{"formula": "CrGa2Sb2", "sg": "Ibam", "xc": "optB86b-vdW", "net magnetization [μ_B/atom]": 0.4}
{"formula": "cubic Rb₃Bi", "case": "(1 1 0) surface plane, 6.3 Å film", "xc": "AM05", "specific surface energy [J/m²]": 0.2}
{"formula": "MgNi2P2", "sg": "I4/mmm", "case": "(100) surface, 5.7 Å film", "xc": "PBEsol+DMFT", "calculated band gap [eV]": 0.0}
{"formula": "SrZnO₂", "sg": "P3₁21, trigonal", "case": "(101̄0) surface plane, 16.3 Å film", "xc": "DFT-r2SCAN", "IP [eV]": 4.4}
{"formula": "Rb₂InGaAs₂O", "sg": "Cm, monoclinic", "xc": "r2SCAN+D3(BJ)", "remark": "doubtful", "electron effective mass m* [m_e]": 0.18}
{"formula": "Ta₂WN₃", "sg": "P6̄m2, hexagonal", "xc": "PET-OMat-S (machine-learned potential)", "elastic constant C44 [GPa]": 162.5, "ν_VRH": 0.261, "aggregate compressional wave velocity VP [km/s]": 6.328, "transverse sound velocity vt of the polycrystalline aggregate [km/s]": 3.597, "elastic Debye temperature θD [K]": 538.9}
{"formula": "scheelite LuPO₄", "xc": "SevenNet-0+D3(BJ) (machine-learned potential)", "E_form [eV per atom]": -3.1, "measured": "LuPO4 (I41/amd): formation enthalpy = -1956 kJ/mol, or -3.378 eV/atom (powder, 298.15 K, oxide-melt solution calorimetry)"}
{"formula": "Pd₅NiGeSi₂", "sg": "Amm2, orthorhombic", "xc": "MACE-MPA-0 (machine-learned potential)", "isotropic shear modulus μ (Hill approximation) [GPa]": 42.90, "polycrystalline Young's modulus (Hill) [GPa]": 118.0, "ν_VRH": 0.376, "aggregate compressional wave velocity VP [km/s]": 4.820, "transverse sound velocity vt of the polycrystalline aggregate [km/s]": 2.150, "elastic Debye temperature θD [K]": 297.5}
{"formula": "wurtzite-derived orthorhombic ZnSnN₂", "sg": "Pna2₁, orthorhombic", "case": "(0 1 0) surface plane, 10.1 Å film", "xc": "HSE12s", "remark": "doubtful: it includes the strain energy of another functional's geometry", "specific surface energy [J/m²]": 1.7}
{"formula": "Ba₂Ru₂AsP", "sg": "Imma, orthorhombic", "xc": "r2SCAN+SOC", "cell volume per atom [Å³ per atom]": 28}
{"formula": "Y₂PdCuAl₄", "sg": "Amm2, orthorhombic", "case": "Zn_Al (12-fold site), 1 in 16", "xc": "DFT-PBEsol", "substitutional energy [eV]": 0.4}
{"formula": "Sr₄Ga₂SiGeN₂", "sg": "Pm, monoclinic", "xc": "HSEsol", "remark": "doubtful: it includes the strain energy of another functional's geometry", "enthalpy of mixing ΔH_mix from the P21/m end members Sr₂GaGeN and Sr₂GaSiN [meV/atom]": 0.326}
{"formula": "Li₂SrGeS₄", "sg": "I4̄2m, tetragonal", "xc": "SOGGA", "calculated band gap [eV]": 2.0, "measured": "band gap = 3.75 eV (tetragonal)"}
{"formula": "Cd₂ZnSSe₂", "sg": "Cmc2₁, orthorhombic", "xc": "DFT-PBEsol", "calculated band gap [eV]": 0.9}
{"formula": "ScTi₃As₂", "sg": "I4mm, tetragonal", "case": "As_Ti[0] (5-fold site), 30-atom cell, from the pure elements", "xc": "SCAN", "remark": "doubtful: it includes the strain energy of another functional's geometry", "defect formation energy [eV]": 2.4}
{"formula": "InGaZnO4", "sg": "R3m", "case": "B substituting for Zn, 1 in 4", "xc": "DFT-r2SCAN", "unit cell dimension a [Å]": 3.320, "lattice parameter c [Å]": 24.94, "mean dopant–neighbour distance over the 4 closest atoms [Å]": 1.527, "volume change per atom [%]": -2.675}
{"formula": "NbMo₆", "sg": "R3̄, rhombohedral", "case": "(101̄0) surface plane, 10.2 Å film", "xc": "DFT-r2SCAN", "specific surface energy [J/m²]": 3.1}
{"formula": "Ru₃PtGa₄", "sg": "R3̄m, rhombohedral", "xc": "DFT-PBEsol", "elastic constant C33 [GPa]": 352.9, "elastic constant C44 [GPa]": 101.1, "ν_VRH": 0.304, "aggregate compressional wave velocity VP [km/s]": 5.473, "transverse sound velocity vt of the polycrystalline aggregate [km/s]": 2.905, "elastic Debye temperature θD [K]": 405.2}
{"formula": "AgCu3", "sg": "P4/nmm", "case": "(001) surface, 13.7 Å film", "xc": "DFT-PBEsol", "average DOS within approximately ±0.2 eV of the Fermi level [states/eV per atom]": 0.289}
{"formula": "Sc₂ZrCoCu₂Al₃", "sg": "Amm2, orthorhombic", "xc": "DFT (LDA)", "average DOS within approximately ±0.2 eV of the Fermi level [states/eV per atom]": 0.990}
{"formula": "Rb2LiAsO4", "sg": "Cmc21", "case": "F substituting for O (site 3 of 3), 1 in 24", "xc": "TM", "calculated electronic gap between occupied and empty levels [eV]": 0.986}
{"formula": "BaCaIrGa", "sg": "R3m, rhombohedral", "case": "(112̄0) surface plane, 4.3 Å film", "xc": "r2SCAN+D3(BJ)-ATM+SOC", "work function Φ [eV]": 2.5}
{"formula": "Sc₃SeS₂", "sg": "Immm, orthorhombic", "case": "(0 0 1) surface plane, 16.7 Å film", "xc": "DFT (LDA)", "average DOS within approximately ±0.2 eV of the Fermi level [states/eV per atom]": 0.672}
{"formula": "W₂Mo₅", "sg": "I4/mmm, tetragonal", "case": "(1 0 1) surface plane, 9.3 Å film", "xc": "DFT-HSE06", "remark": "doubtful: it includes the strain energy of another functional's geometry", "specific surface energy [J/m²]": 3.9}
{"formula": "Ra₂AsI", "sg": "R3̄m, rhombohedral", "xc": "DFT-HSE06", "unit cell dimension a [Å]": 4.974, "lattice parameter c [Å]": 25.80, "volumetric mass density [g/cm^3]": 5.894, "nearest-neighbor distance averaged over all atoms [Å]": 3.481, "closest atom–atom distance [Å]": 3.359}
{"formula": "cubic CsK₂Sb", "case": "As_Sb, 1 in 8", "xc": "DFT-r2SCAN", "substitutional energy [eV]": 0.5}
{"formula": "Hf3Ru4Ge", "sg": "Pmmm", "case": "As substituting for Ge, 1 in 4", "xc": "DFT-r2SCAN", "substitutional energy [eV]": 0.7}
{"formula": "Cd₂HgSeTe₂", "sg": "Cmc2₁, orthorhombic", "case": "(0 1 0) surface plane, 3.9 Å film", "xc": "DFT-HSE06", "IP [eV]": 5.8}
{"formula": "Y₂NiGe₃", "sg": "P6/mmm, hexagonal", "case": "Fe_Ni, 1 in 4", "xc": "DFT-r2SCAN", "remark": "doubtful", "total spin magnetic moment of the cell [Bohr magnetons]": 1.936}
{"formula": "LaRh₃", "sg": "C2/m, monoclinic", "xc": "r2SCAN+D3(BJ)-ATM", "average DOS within approximately ±0.4 eV of the Fermi level [states/eV per atom]": 0.917}
{"formula": "HfZrTa₂Te₈", "sg": "P3̄m1, trigonal", "case": "V_Ta[0], 36-atom cell", "xc": "r2SCAN+D3(BJ)", "average DOS within approximately ±0.4 eV of the Fermi level [states/eV per atom]": 0.433}
{"formula": "Be₂Ge₂PAs₃", "sg": "C2, monoclinic", "case": "Sn_Ge, 1 in 8", "xc": "r2SCAN+rVV10", "substitutional energy [eV]": 0.2}